- Na2Bi2S3Te (Cm), -0.8% uniaxial strain along [100]: PBE0@PBE calculated band gap 2.3 eV
- hafnium tungsten telluride HfWTe$_{8}$ (P422, tetragonal), under biaxial strain of -1.5% in the (001) plane: PBE calculated band gap 0.0 eV
- monoclinic cesium hydrogen sulfate: LAK calculated band gap 6.2 eV
- Ni2Cu3 (C2/m), +1.5% biaxial strain in the (100) plane: LAK calculated band gap 0.0 eV
- alpha-gallium oxide (R$\bar{3}$c, rhombohedral), +2% axial strain along [0001] at fixed cross-section: HSE06@PBE calculated band gap 4.2 eV [observed: unstrained Ga2O3 (α, corundum, R-3c): band gap 5.1 eV]
- PtIrGeSi (P2$_{1}$/m, monoclinic), -4.5% axial strain in the [010] direction: RPBE calculated band gap 0.0 eV
- W3MoS8 (Pmm2), -3.6% biaxial strain in the (010) plane, other dimensions held: GFN1-xTB (tight binding) calculated band gap 1.5 eV [observed: Mo0.25W0.75S2 (alloy, P63/mmc): band gap 2.27 eV (1 layer, 300 K, scanning tunnelling spectroscopy)]
- SiSn (F-43m): PBEsol0 calculated band gap 1.6 eV
- Sr2LaNbO6 (Pmm2), +3% biaxial strain in the (001) plane, other dimensions held: PBE0@PBE calculated band gap 4.8 eV
- MoRh3 (P63/mmc), on the lattice of MoCo3: r2SCAN calculated band gap 0.0 eV
- 4H-silicon carbide: GW (G0W0 from PBE) calculated band gap 3.1 eV [observed: band gap 3.23 eV (4H, 300 K)]
- Ba2ZrTiO6 (P4/mmm), +2% uniaxial strain along [110]: HSEsol calculated band gap 3.0 eV [observed: unstrained Ba2ZrTiO6 (alloy, Pm-3m): band gap 3.3 eV (diffuse reflectance)]
- CAsH6F, sheet: r2SCAN calculated band gap 4.9 eV
- Hf-V-Re compound HfVRe (Imma, orthorhombic), +2% axial strain in the [100] direction: PBEsol calculated band gap 0.0 eV
- Ni-Ir compound Ni$_{3}$Ir (Pmm2, orthorhombic), same cell size and shape as Ru$_{3}$Ir: PBEsol calculated band gap 0.0 eV
- TiWS$_{2}$Se$_{2}$ (P$\bar{6}$m2, hexagonal): PBE calculated band gap 0.0 eV